* trigonal CaCsSbBr₆ (P312, #149): GGA-PBEsol mean atomic volume 41.2 Å³ per atom
* tetragonal ordered Mg₀.₅Cd₀.₅Se (I4̄2d, #122): HSE E_f -1.09 eV per atom
* tetragonal Rh₈Mo (I4/mmm, #139): r²SCAN-L density of electronic states g(E) within roughly 0.4 eV on either side of the Fermi level 1.035 states/eV per atom
* GaSe (C2/m): r²SCAN+D3(BJ) mean atomic volume 24.6 Å³ per atom; vs lab value: GaSe (P63/mmc): volume = 24.24 Å³/atom (diffraction)
* orthorhombic Li₂KSb (Pmmn, #59), (100) face, 14.2 Å thin film: GGA-PBEsol electron affinity 2.77 eV
* monoclinic Hf₅C₄N (C2/m, #12), Zr replacing Hf (Zr_Hf) (site 1 of 3), 1 out of 15: GGA-PBEsol substitutional energy 0.11 eV
* 1T-TiS₂ (P3̄m1, #164), Cr replacing Ti (Cr_Ti), 1 out of 9: r²SCAN (remark: doubtful: the moment doesn't fit the electron count, so bands are partly filled on this k-mesh) cell spin magnetic moment 2.726 μB, maximum site-projected spin moment 2.682 μB
* AlGeTe₃, two-dimensional (2D) nanosheet: HSE E_vac − E_VBM 5.75 eV
* ScBi2AlO6 (P21/c), (010) surface, 8.4 Å film: HSE calculated bandgap 3.17 eV
* HfPdNiAl (P63mc), neutral Pd-on-Hf antisite, 32-atom cell: r²SCAN density of electronic states g(E) within roughly 0.4 eV on either side of the Fermi level 0.528 states/eV per atom
* B2 GaRh (Pm3̄m, #221), (110) face, 4.2 Å thin film: GGA-PBEsol density of electronic states g(E) within roughly 0.2 eV on either side of the Fermi level 0.699 states/eV per atom
* rhombohedral RuLaBa₂O₆ (R3̄, #148), neutral La-on-Ba antisite (La_Ba), 30-atom simulation cell: GGA-PBEsol (remark: not the ground state) cell spin magnetic moment 8 μB, maximum site-projected spin moment 1.538 μB